HfNbTi2O8 [Pmmm] (+2% biaxial strain in the (100) plane, other dimensions held) was studied in GGA-PBE, where its net magnetization equals 0.0 μB/atom.

Within PBEsol+D3(BJ)+SOC, Al2AsSb [P-4m2] is found to have a m_e* of 0.12 m0.

MgTe [Fm-3m] was studied in HSE06@PBE, where its computed energy band gap equals 1.0 eV. In the lab, MgTe (phase not stated) shows a band gap of 3.49 eV.

Within LDA, TaNbMo2S8 [Pm] (-3.6% uniaxial strain along [010]) is found to have an average DOS within approximately ±0.4 eV of the Fermi level of 0.511 states/eV per atom.

Within GW (G0W0@PBE), InGaAlAs3 [Imm2] is found to have a computed E_g (direct) of 0.972 eV.

Pb5Cl2Br8 [P4/n] was studied in PET-MAD-S 1.6 (machine-learned potential), where its enthalpy of formation equals -1.2 eV atom⁻¹.

MgZn4O5 [R3m] was studied in GGA-PBE, where its computed E_g (direct) equals 0.959 eV. In the lab, Zn0.8Mg0.2O (alloy, Fm-3m) shows a smallest direct gap of 4.73 eV (film, abstract says band gap).

Within LDA, Sn2FeNbO6 [Pmm2] (+1.6% uniaxial strain along [010]) is found to have a largest single-site spin moment (m_max) of 3.867 μB.

TaSnTe4 [P2/m] was studied in LDA, where its average DOS within approximately ±0.2 eV of the Fermi level equals 0.433 states/eV per atom.

Li2Ni3NbO8 [P63mc] (-4.5% biaxial strain in the (0001) plane) was studied in GGA-PBE, where its a-axis lattice constant equals 5.558 Å, its cell length c equals 9.930 Å, its mass per unit volume equals 5.136 g cm⁻³, its average nearest-neighbor distance ⟨d_NN⟩ equals 1.856 Å, its distance from nickel to the closest atom in its first coordination shell equals 1.845 Å and its maximum first-shell Ni–neighbour separation r_max equals 2.025 Å.

Within PBE+D3(BJ), WSSe [P-6m2] (-2% biaxial strain in the (0001) plane) is found to have an average volume per atom of 18 Å3/atom.

Within SevenNet-0 (machine-learned potential), kesterite copper zinc tin selenide (+3% biaxial strain in the (100) plane) is found to have an energy relative to the unstrained structure of 5.929 meV atom⁻¹ and an avg. in-plane stress (+ = tension) of 1.312 GPa.